Calculated properties

MnCoAs (space group P4/nmm) by PBE → V/N 13 Å^3/atom
Li5KO3 (space group Pmma, orthorhombic) by PBE → V/N 13 Å^3/atom
Bi4Te3S3 (space group Pm) by PBE → V/N 33 Å^3/atom
Rh3SrB2 (space group P6/mmm, hexagonal) by r²SCAN → V/N 13 Å^3/atom
BePO2F3 (space group I212121, orthorhombic) by PBE → V/N 17 Å^3/atom
Sr2NbO3N (space group I4mm) by r2SCANh → V/N 15 Å^3/atom
tin triphosphide (SnP3) (space group R-3m, rhombohedral) by optB86b-vdW → V/N 21 Å^3/atom [measured: volume = 20.65 Å³/atom (diffraction)]
BaRu2O6 (space group P-31m) by PBE → V/N 15 Å^3/atom
Ta2Si (space group I4/mcm) by r²SCAN → V/N 16 Å^3/atom
La2CdO2Se2 (space group P42/nmc) by r²SCAN → V/N 22 Å^3/atom
URu2Sb (space group P63/mmc) by PBE → V/N 19 Å^3/atom
VTiCl6 (space group R3, rhombohedral) by r2SCAN+U → V/N 23 Å^3/atom